Fe₃Pt₂Ni₅ [P4/mmm, no. 123], Co at the Ni position (Co(Ni)) (site 2 of 3), 20% Co
functional: DFT-PBEsol
lattice parameter a: 2.583 angstrom
c-axis length: 17.63 angstrom
⟨d⟩ from the doped site to its 12 NNs: 2.561 angstrom
volumetric strain based on volume per atom: 0.111 %

AgCu3 [P4/mmm], neutral Cu vacancy (next to 4 Ag and 8 Cu), 32-atom cell, Cu-rich
functional: PET-MAD-S 1.6 (machine-learned potential)
formation energy: 0.93 eV

CsO [Cmce, no. 64]
functional: DFT-r2SCAN
average volume per atom: 26.3 Å^3/atom
experiment: CsO (Immm): volume = 26.11 Å³/atom (diffraction)

Co₂Ni₃ [R3̄m, no. 166]
functional: DFT-PBEsol
magnetic moment: 1.06 μB per atom